{"compound": "AlInYN3", "space_group": "I4mm, #107", "system": "at 10 gigapascals", "method": "PBEsol", "volume per atom [Å^3/atom]": 11.5}
{"compound": "ordered MgS0.875Se0.125", "space_group": "P3m1, #156", "system": "+0.5% strain applied along the [0001] axis", "method": "PET-OMat-S (machine-learned potential)", "volume per atom [Å^3/atom]": 23.6}
{"compound": "FeB-type titanium monosilicide", "space_group": "Pnma, #62", "system": "+0.75% strain applied along the [001] axis", "method": "PBE", "volume per atom [Å^3/atom]": 15.0}
{"compound": "NbZrTi2O8", "space_group": "I-4m2", "method": "PBE", "volume per atom [Å^3/atom]": 12.2}
{"compound": "MnCuK2F6", "space_group": "Fm-3m, #225", "method": "MACE-MPA-0 (machine-learned potential)", "volume per atom [Å^3/atom]": 14.8}
{"compound": "WVO4", "space_group": "Cmmm", "system": "spins ferromagnetic", "method": "PBE", "volume per atom [Å^3/atom]": 10.8}
{"compound": "B4N3P", "space_group": "Imm2", "method": "GFN1-xTB (tight binding)", "volume per atom [Å^3/atom]": 10.3}
{"compound": "defect chalcopyrite zinc gallium selenide", "method": "PBEsol", "volume per atom [Å^3/atom]": 23.5}
{"compound": "AlIn3Sb3As", "space_group": "Pmmm, #47", "system": "-0.8% strain applied along the [100] axis", "method": "SevenNet-0 (machine-learned potential)", "volume per atom [Å^3/atom]": 26.5}
{"compound": "zinc-blende ZnSe", "space_group": "F-43m", "system": "+2% biaxial strain in the (111) plane", "expt.": "unstrained ZnSe (F-43m): volume = 22.55 Å³/atom (diffraction)", "method": "PBEsol+D3(BJ)", "volume per atom [Å^3/atom]": 22.2}
{"compound": "ZnSiN2", "space_group": "P3m1", "system": "at 3 GPa", "method": "LDA", "volume per atom [Å^3/atom]": 10.0}
{"compound": "TlAgAsCl", "space_group": "P3m1, #156", "system": "at 2 gigapascals", "method": "LDA", "volume per atom [Å^3/atom]": 26.6}